DFT results

Q: What does PBEsol give for L12 Cu3Ag [Pm-3m] (biaxially strained by +2% in the (001) plane, cell otherwise fixed)?
A: The average DOS within approximately ±0.2 eV of the Fermi level is 0.285 states/eV per atom, the energy relative to the unstrained structure is 9.072 meV per atom and the ⟨σ∥⟩ (tension positive) is 5.641 GPa.

Task: estimate the B3LYP result for Ga2Al3P4As [R3m].
Answer: calculated lowest direct band-gap energy E_dir 2.856 eV

Q: What does LDA give for Zn3SeTe2 [P3m1]?
A: The c13 is 35.50 GPa, the c33 is 111.3 GPa and the c44 is 24.36 GPa.

Task: estimate the LDA result for HfMoO5 [Pm] (+3% strain applied along the [100] axis).
Answer: mh* (harmonic average over directions) 1.955 m_0

Q: What does PBE give for HfZrN2 [P4/mmm]?
A: The bulk modulus K is 260 GPa.

Q: What does r2SCANh give for La2FeGaO6 [R-3] (remark: not the ground state)?
A: The largest atomic spin magnetic moment is 4.013 Bohr magnetons.

Task: estimate the rVV10 result for cubic SrSi2.
Answer: V/N 24 Å³ per atom
Experiment gives SrSi2 (P4332) a volume of 23.04 Å³/atom (diffraction).

Q: What does PBE give for w-BN [P63mc]?
A: The calculated lowest direct band-gap energy E_dir is 8.361 eV.
Experimentally, BN (hexagonal (layered), P63/mmc) has a smallest direct gap of 6.42 eV (film, 300 K, photocurrent excitation spectroscopy).

Q: What does PBEsol give for a sheet of GeSb2Te4?
A: The calculated VBM–CBM gap is 0.7 eV.

Task: estimate the PBEsol result for cubic Laves phase LuFe2 (magnetic moments reversed on every other (001) plane).
Answer: net magnetic moment μ 0.0 Bohr magnetons per atom
Experimentally, LuFe2 (Fd-3m) has a saturation moment per atom of 0.95 μB (lower end of the range 2.85-3.00 quoted from two earlier measurements).

Task: estimate the PBE result for a nanosheet of ZrTe2 (in-plane εxx = εyy = -0.75%).
Answer: average DOS within approximately ±0.2 eV of the Fermi level 0.348 states/eV per atom

Q: What does PBE give for a nanosheet of Ga2SeS?
A: The frequency of the lowest Γ-point optical mode (negative values denote imaginary frequencies) is 61.26 cm⁻¹.

Task: estimate the PBE+D3(BJ) result for Nb2S3Se [P3m1].
Answer: heat of formation -1.1 eV/atom

Q: What does PET-MAD-S 1.6+D3(BJ) (machine-learned potential) give for ScInN2 [Pna21]?
A: The frequency of the lowest Γ-point optical mode (negative values denote imaginary frequencies) is 99.13 cm⁻¹.

Task: estimate the PBEsol result for CsSrI3 [Pm-3m].
Answer: calculated density 3.937 g cm⁻³, average distance from each atom to its closest neighbor 3.427 Å, lattice parameter along the a axis 6.330 Å and average Sr-site bond length (6 nearest neighbors) 3.165 Å
As measured, CsSrI3 (Cmcm) has a density of 4.25 g/cm³ (single crystal, Eu-doped).

Task: estimate the HSE06 result for In5ScN6 [P31m] (keeping the In5AlN6 lattice).
Answer: calculated VBM–CBM gap 1.8 eV

Task: estimate the PBEsol result for ZrCuPb2 [P4/nmm].
Answer: lattice parameter along the a axis 4.311 Å, c lattice constant 9.102 Å, calculated density 11.18 g cm⁻³, average distance from each atom to its closest neighbor 2.863 Å, d_min(Zr–first shell) 3.016 Å and distance from Zr to its farthest first-shell neighbor 3.257 Å

Task: estimate the r2SCAN result for Nb2Ru4CuAl3 [Amm2] (-1.6% isotropic strain within the (010) plane).
Answer: lattice parameter along the a axis 3.039 Å, lattice constant b 4.334 Å, c lattice constant 21.34 Å, calculated density 8.679 g cm⁻³, average distance from each atom to its closest neighbor 2.566 Å and d_min(Ru–first shell) 2.534 Å

Q: What does PBE+D3(BJ) give for NbW3Se8 [Imm2] (+2% biaxial strain in the (010) plane)?
A: The V/N is 21 Å³ per atom.

Task: estimate the r2SCAN result for GaAlInN3 [P3m1].
Answer: electron effective mass 0.29 m_0

Task: estimate the LDA result for Ga2CS [P3m1].
Answer: V/N 15 Å³ per atom

Task: estimate the PBEsol result for S [P3121].
Answer: static k value 6
In experiments on S (Fddd), the static permittivity is 4 (low frequency).

Q: What does revPBE give for MgZn2O3 [I-4m2] (+1.2% isotropic strain within the (001) plane)?
A: The energy relative to the unstrained structure is 1.172 meV per atom and the ⟨σ∥⟩ (tension positive) is 1.198 GPa.

Task: estimate the r2SCAN+D3(BJ) result for Hf3TiSe8 [C2/m] (under +3% shear between [100] and [010]).
Answer: energy relative to the unstrained structure 0.869 meV per atom and shear stress component 0.393 GPa

Task: estimate the r2SCAN+D3(BJ)-ATM result for DyZnTl [P63/mmc].
Answer: average DOS within approximately ±0.2 eV of the Fermi level 1.296 states/eV per atom, spin polarisation near the Fermi level -67.96 % and largest atomic spin magnetic moment 4.921 Bohr magnetons

Task: estimate the PBE+D3(BJ) result for WS3 [P-421m].
Answer: lattice parameter along the a axis 11.32 Å, c lattice constant 3.740 Å, calculated density 3.882 g cm⁻³, average distance from each atom to its closest neighbor 2.175 Å, d_min(S–first shell) 2.130 Å and distance from S to its farthest first-shell neighbor 2.310 Å

Task: estimate the LDA result for SnGe3Si2N8 [Pm] (biaxially strained by +1.5% in the (001) plane, cell otherwise fixed).
Answer: mh* (harmonic average over directions) 1.596 m_0, energy relative to the unstrained structure 5.780 meV per atom and ⟨σ∥⟩ (tension positive) 5.129 GPa

Task: estimate the MACE-MPA-0 (machine-learned potential) result for MgCd5O6 [P31m].
Answer: heat of formation -1.4 eV/atom

Q: What does r2SCAN+D3(BJ) give for ZrBr4 [P2/c] (+1.5% isotropic strain within the (001) plane)?
A: The calculated lowest direct band-gap energy E_dir is 3.206 eV.

Task: estimate the PBE result for Na2PtO2 [Immm] (+1.2% isotropic strain within the (001) plane).
Answer: frequency of the lowest Γ-point optical mode (negative values denote imaginary frequencies) 122.0 cm⁻¹

Q: What does PBEsol give for TiOHCl [Pmm2]?
A: The distance from H to its farthest first-shell neighbor is 0.995 Å.

Q: What does LDA give for Ca3Ga [Fm-3m]?
A: The heat of formation is -0.1 eV/atom.